First-principles data

SrGeTe2 (space group R-3m) | HSE06 | effective mass of electrons 0.21 mₑ
Ag3PS2Te2 (space group C2) | r2SCAN | calculated Eg 1.02 eV
rhombohedral NbKO3 (space group R3m), under uniaxial strain of +0.75% in the [1-100] direction | PBEsol (remark: doubtful: the cells may differ in a second way, such as a distortion that only some of them made, so their differences needn't come from the stated change) | atomic volume 12.9 Å^3/atom; vs observed: unstrained NbKO3 (P4mm): volume = 12.98 Å³/atom (diffraction)
tetragonal CdLaMg4 (space group P4/mmm) | r2SCAN+rVV10 (remark: doubtful) | electronic DOS in a window of about ±0.2 eV centered on the Fermi energy 0.414 states/eV per atom
rhombohedral Pt2Ti2GeSi (space group R3m), (0001) biaxial strain, ε = -3% | r2SCAN | lowest zone-center optical phonon frequency (negative if imaginary) 64.80 cm-1 | direction-averaged optical dielectric constant 16.79 | n∞ (orientational average) 4.098
tetragonal MnCs2I5Br (space group I4mm) | PBEsol+DMFT | max. long-lived d moment (PM state) 3.743 Bohr magnetons | instantaneous d-shell moment (maximum over sites) 3.913 Bohr magnetons
tetragonal CrRbSe2 (space group I-4m2) | r2SCAN | enthalpy of formation -0.91 eV per atom
K3La2TbS6 (space group C2/m) | SCAN+rVV10 (remark: doubtful: it includes the strain energy of another functional's geometry) | enthalpy of formation -2.23 eV per atom